Simulation summary

Calculations on 1T-niobium(IV) telluride with r²SCAN+D3(BJ) yield a lattice parameter a of 3.687 Å and a unit-cell edge length c of 6.851 Å. When NbTe2 (P-3m1) is measured, a = 3.66 Å (nanostructure).
With DFT-PBEsol, we obtain for gold replacing palladium (Au(Pd)) in tetragonal Fe₂RhPd [P4/mmm, No. 123] (on 1 of 8 sublattice sites) a lattice parameter a of 2.700 Å, a unit-cell edge length c of 7.111 Å, an average nearest-neighbor distance at the 12-coordinate dopant site of 2.690 Å and an atomic volume change ΔΩ/Ω_0 of 0.534 %.
With DFT-PBEsol, we obtain for niobium replacing vanadium (Nb(V)) in hexagonal V₂Fe₃Si [P6₃/mmc, No. 194] (on 1 of 12 sublattice sites) a lattice parameter a of 4.643 Å, a unit-cell edge length c of 7.460 Å, an average nearest-neighbor distance at the 16-coordinate dopant site of 2.765 Å and an atomic volume change ΔΩ/Ω_0 of 0.970 %.
Calculations on mercury replacing gold (Hg(Au)) in cubic CaAu₂In [Fm3̄m, No. 225] (on 1 of 16 sublattice sites) with DFT-r2SCAN yield a lattice parameter a of 7.009 Å, an average nearest-neighbor distance at the 8-coordinate dopant site of 3.098 Å and an atomic volume change ΔΩ/Ω_0 of 0.982 %.
With DFT-r2SCAN, we obtain for platinum replacing ruthenium (Pt(Ru)) in monoclinic LaRuSi₂ [P2₁/m, No. 11] (on 1 of 8 sublattice sites) a lattice parameter a of 4.537 Å, a lattice constant b of 4.141 Å, a unit-cell edge length c of 8.367 Å, an average nearest-neighbor distance at the 5-coordinate dopant site of 2.481 Å and an atomic volume change ΔΩ/Ω_0 of 0.372 %.
Calculations on silicon replacing tin (Si(Sn)) in cubic BaSrHgSn [F4̄3m, No. 216] (on 1 of 8 sublattice sites) with DFT-r2SCAN yield a lattice parameter a of 8.223 Å, an average nearest-neighbor distance at the 8-coordinate dopant site of 3.473 Å and an atomic volume change ΔΩ/Ω_0 of -1.242 %.
Calculations on zirconium replacing hafnium (Zr(Hf)) (site 2 of 2) in hexagonal Hf₄GaSnN₂ [P6̄m2, No. 187] (on 1 of 16 sublattice sites) with DFT-r2SCAN yield a lattice parameter a of 3.230 Å, a unit-cell edge length c of 14.19 Å, an average nearest-neighbor distance at the 3-coordinate dopant site of 2.281 Å and an atomic volume change ΔΩ/Ω_0 of 0.298 %.
Calculations on Te substituting for Se in a sheet of HfSe2 (1 in 32) with DFT-r2SCAN yield a lattice parameter a of 3.782 Å, a distance between the outermost atomic planes of 3.453 Å, an average nearest-neighbor distance at the 3-coordinate dopant site of 2.895 Å and a relative change in area per atom of 0.369 %.
Calculations on iron replacing molybdenum (Fe(Mo)) (10-fold site) in orthorhombic WMoS₂Te₂ [Pmm2, No. 25] (on 1 of 4 sublattice sites) with r²SCAN+rVV10 yield a lattice parameter a of 3.337 Å, a lattice constant b of 13.42 Å, a unit-cell edge length c of 5.848 Å, an average nearest-neighbor distance at the 2-coordinate dopant site of 2.207 Å and an atomic volume change ΔΩ/Ω_0 of -0.651 %.
Calculations on B substituting for C (next to 2 Al) in Y5Al3C4 [P4/mbm] (6.25% B) with DFT-r2SCAN yield a lattice parameter a of 10.92 Å, a unit-cell edge length c of 3.536 Å, an average nearest-neighbor distance at the 2-coordinate dopant site of 2.121 Å and an atomic volume change ΔΩ/Ω_0 of 0.922 %.
Calculations on indium replacing silicon (In(Si)) in hexagonal Sc₂Co₃Si [P6₃/mmc, No. 194] (on 1 of 6 sublattice sites) with DFT-r2SCAN yield a lattice parameter a of 5.006 Å, a unit-cell edge length c of 7.509 Å, an average nearest-neighbor distance at the 6-coordinate dopant site of 2.539 Å and an atomic volume change ΔΩ/Ω_0 of 2.209 %.
With DFT-r2SCAN, we obtain for thallium replacing tin (Tl(Sn)) (next to 1 Ge, 1 Si and 2 Sn) in triclinic SnGe₂Si₄ [P1, No. 1] (on 1 of 4 sublattice sites) a lattice parameter a of 3.912 Å, a lattice constant b of 6.947 Å, a unit-cell edge length c of 12.19 Å, an average nearest-neighbor distance at the 4-coordinate dopant site of 2.694 Å and an atomic volume change ΔΩ/Ω_0 of -0.083 %.
With DFT-r2SCAN, we obtain for monoclinic NiNbO₄ [C2/m, No. 12] a lattice parameter a of 11.88 Å, a lattice constant b of 3.931 Å, a unit-cell edge length c of 6.414 Å, a D_calc of 5.004 g cm⁻³, an average nearest-neighbor distance ⟨d_NN⟩ of 1.845 Å and a ∠(a, c) of the conventional cell of 107.2 degrees.
Calculations on orthorhombic Ga₃P₂As [Pmn2₁, No. 31] with DFT-r2SCAN yield a lattice parameter a of 3.904 Å, a lattice constant b of 11.73 Å and a unit-cell edge length c of 5.515 Å.
With DFT-r2SCAN, we obtain for iron replacing rhodium (Fe(Rh)) in cubic NbRhCu₄ [F4̄3m, No. 216] (on 1 of 4 sublattice sites) a lattice parameter a of 6.729 Å, an average nearest-neighbor distance at the 16-coordinate dopant site of 2.816 Å and an atomic volume change ΔΩ/Ω_0 of 0.084 %.
Calculations on Mn substituting for Si in chalcopyrite ZnSiAs2 [I-42d] (1 in 10) with DFT-r2SCAN yield a lattice parameter a of 5.591 Å, a unit-cell edge length c of 11.03 Å, an average nearest-neighbor distance at the 4-coordinate dopant site of 2.430 Å and an atomic volume change ΔΩ/Ω_0 of 0.444 %.
With DFT-r2SCAN, we obtain for copper replacing magnesium (Cu(Mg)) in hexagonal Mg₂LaZn₃ [P6/mmm, No. 191] (on 1 of 12 sublattice sites) a lattice parameter a of 5.589 Å, a unit-cell edge length c of 4.438 Å, an average nearest-neighbor distance at the 6-coordinate dopant site of 2.648 Å and an atomic volume change ΔΩ/Ω_0 of -1.590 %.
Calculations on Hg substituting for Al (site 8 of 15) in Co4Al13 [Pnnm] (1 in 78) with DFT-r2SCAN yield a lattice parameter a of 12.32 Å, a lattice constant b of 14.34 Å, a unit-cell edge length c of 8.137 Å, an average nearest-neighbor distance at the 11-coordinate dopant site of 2.708 Å and an atomic volume change ΔΩ/Ω_0 of 0.528 %.
With DFT-r2SCAN, we obtain for Sn substituting for In in TaCo2In [Fm-3m] (25% Sn) a lattice parameter a of 6.133 Å, an average nearest-neighbor distance at the 8-coordinate dopant site of 2.641 Å and an atomic volume change ΔΩ/Ω_0 of 0.247 %.
With DFT-r2SCAN, we obtain for sulfur replacing selenium (S(Se)) in rhombohedral Y₂Ga₂Se [R3̄m, No. 166] (on 1 of 7 sublattice sites) a lattice parameter a of 4.103 Å, a unit-cell edge length c of 22.79 Å, an average nearest-neighbor distance at the 6-coordinate dopant site of 2.890 Å and an atomic volume change ΔΩ/Ω_0 of -0.726 %.
With DFT-PBEsol, we obtain for MnFeCoNi [I-4m2] a lattice parameter a of 3.461 Å, a unit-cell edge length c of 6.918 Å, a D_calc of 9.154 g cm⁻³, an average nearest-neighbor distance ⟨d_NN⟩ of 2.447 Å and a minimum interatomic distance of 2.447 Å.
With DFT-PBEsol, we obtain for arsenic replacing selenium (As(Se)) (6-fold site) in monoclinic CsGaSe₂ [C2, No. 5] (on 1 of 16 sublattice sites) a lattice parameter a of 12.79 Å, a lattice constant b of 7.555 Å, a unit-cell edge length c of 6.272 Å, an average nearest-neighbor distance at the 2-coordinate dopant site of 2.451 Å and an atomic volume change ΔΩ/Ω_0 of -0.226 %.
With r²SCAN+rVV10, we obtain for Ge substituting for Pb in HPb2PF10 [P-1] (1 in 4) a lattice parameter a of 4.539 Å, a lattice constant b of 4.693 Å, a unit-cell edge length c of 8.664 Å, an average nearest-neighbor distance at the 5-coordinate dopant site of 2.244 Å and an atomic volume change ΔΩ/Ω_0 of -0.803 %.
With DFT-r2SCAN, we obtain for scandium replacing tantalum (Sc(Ta)) (site 1 of 2) in orthorhombic Ta₃Mo₁₃ [Amm2, No. 38] (on 1 of 6 sublattice sites) a lattice parameter a of 8.984 Å, a lattice constant b of 6.360 Å, a unit-cell edge length c of 8.988 Å, an average nearest-neighbor distance at the 8-coordinate dopant site of 2.791 Å and an atomic volume change ΔΩ/Ω_0 of 0.218 %.